Calculated properties

With rVV10, we obtain for orthorhombic silicon monophosphide an energy of formation of -0.14 eV per atom. As measured, SiP (Cmc21) has a formation enthalpy of -61.9 kJ/mol (298 K).
With HSE06+D3, we obtain for SrCrO4 (space group P21/c) a calculated least direct gap of 4.46 eV.
Calculations on ErBiW2O9 (space group Pnma) with LAK yield a volume of 13.9 Å³ per atom. Experimentally, it has a volume of 13.79 Å³/atom (293 K, diffraction).
With B3LYP, we obtain for orthorhombic palladium disulfide (remark: it relaxed far from the starting structure) an energy of formation of -0.39 eV per atom. In experiments on it, the formation enthalpy is -81.2 kJ/mol (298 K).
Calculations on half-Heusler TiCoSn with DFT-PBE yield a net moment of 0.27 μB per atom. Measurements on TiCoSn (F-43m) find a saturation moment per atom of 0.119 μB (C1_b half-Heusler).
With DFT-PBE, we obtain for double perovskite strontium yttrium niobate a lattice constant a of 5.836 Å, a lattice constant b of 5.927 Å, a lattice constant c of 10.124 Å and a cell angle β of 124.98 degrees.
Calculations on osmium (Os) (space group P63/mmc) with DFT-PBEsol yield a longitudinal speed of sound of 5.97 km/s, a transverse speed of sound of 3.53 km/s and a Debye temperature of 484 K. Experimentally, it has a longitudinal speed of sound of 5750 m/s (polycrystal, 293 K), a transverse speed of sound of 3340 m/s (hcp) and a Debye temperature of 500 K (0 K).
Calculations on stannic fluoride (SnF4) (space group I4/mmm) with optB88-vdW yield a lattice constant a of 4.123 Å and a lattice constant c of 7.870 Å. Measurements on it find a = 4.048, c = 7.93 Å (SnF4 type).
With optB86b-vdW, we obtain for hexagonal titanium diboride an energy of formation of -1.10 eV per atom. In the lab, TiB2 (P6/mmm) shows a formation enthalpy of -323.84 kJ/mol (AlB2 type, 298 K).
Calculations on RbBiGeS4 (space group P21/c) with DFT-PBE yield a volume of 29.2 Å³ per atom. As measured, RbBiGeS4 (P21/c) has a volume of 27.41 Å³/atom (153 K, diffraction).
With revPBE+D3, we obtain for Ca10Ge16B6O51 (space group Pba2) an energy of formation of -2.21 eV per atom.
With hybrid DFT (HSE06), we obtain for wittichenite (BiCu3S3) (remark: without LO-TO splitting) a top optical phonon of 340 cm⁻¹. In the lab, BiCu3S3 (P212121) shows a highest zone-centre phonon of 331 cm⁻¹ (film, Raman).